Computed values

Na3RbK2Bi2 (P3m1)
functional: PET-MAD-S 1.6 (machine-learned potential)
average volume per atom: 40 A^3/atom

CsRuO3 (P2_1/c, no. 14)
functional: DFT (PBEsol)
remark: not the ground state
K_0: 23 GPa

TlAuSe (P4/nmm, no. 129)
functional: r²SCAN+rVV10
modulus of rigidity (Hill average): 8.34 GPa
E_VRH: 23.40 GPa
elastic constant C11: 54.11 GPa
elastic constant C12: 27.98 GPa
elastic constant C13: 38.25 GPa
elastic constant C33: 48.26 GPa

ZnZrPd2 (P63/mmc)
functional: r2SCAN meta-GGA
elastic constant C33: 240.2 GPa
elastic constant C44: 37.30 GPa
Poisson's ratio (Hill): 0.366
longitudinal wave speed c_L in a polycrystal: 4.848 km/s
speed of sound (shear waves, polycrystal): 2.225 km/s
Θ_D (elastic): 290.7 K

tin(II) selenide (I4/mmm, no. 139)
functional: TM
formation energy: -0.4 eV atom⁻¹
observed: SnSe (Pnma): formation enthalpy -0.47 eV/atom (298 K, thermochemical tables)

tetragonal calcium titanium oxide perovskite
functional: HSE06+BSE
E_b (lowest direct exciton): 0.473 eV
BSE refractive index at 589 nm: 2.451
observed: CaTiO3 (perovskite, Pnma): refractive index 2.34 (at 589 nm)

Cd3Zn2S2Te3 (Imm2, no. 44)
functional: DFT (PBEsol)
average volume per atom: 28 A^3/atom

ordered Ta0.25Nb0.75C (P2_1/m, no. 11), at a pressure of 3 GPa
functional: DFT-LDA
average DOS within approximately ±0.4 eV of the Fermi level: 0.349 states/eV per atom

Cs2InH5 (P4/mmm)
functional: DFT (PBEsol)
effective mass of electrons: 0.39 mₑ

zinc dichloride, freestanding sheet
functional: PBEsol+U
lowest optical-branch frequency at the BZ center (negative for an imaginary mode): 128.8 cm⁻¹

VAu2 (Cmcm, no. 63), -1.5% equibiaxial strain in (001)
functional: r2SCAN meta-GGA
average DOS within approximately ±0.4 eV of the Fermi level: 0.610 states/eV per atom
max. atomic spin moment m_s: 2.115 Bohr magnetons

Sr3As2O4Te2 (R-3m, no. 166)
functional: r²SCAN+D3(BJ)
harmonic average of the effective mass of holes over crystal directions: 0.403 mₑ

Ti2CoPd2Si4 (P-3m1, no. 164)
functional: PET-OMAD-S (machine-learned potential)
average volume per atom: 15 A^3/atom

C18H12CuS12 (P-1), +0.75% biaxial strain in the (010) plane
functional: r²SCAN+rVV10
calculated bandgap: 0.0 eV

SrInAlS4 (P4/nbm)
functional: SCAN0
calculated E_g (direct): 4.583 eV

Pd4NiAuSn2 (Pmmm, no. 47), at the lattice parameters of Pd4NiCuSn2
functional: HSE06 hybrid DFT
average DOS within approximately ±0.2 eV of the Fermi level: 0.261 states/eV per atom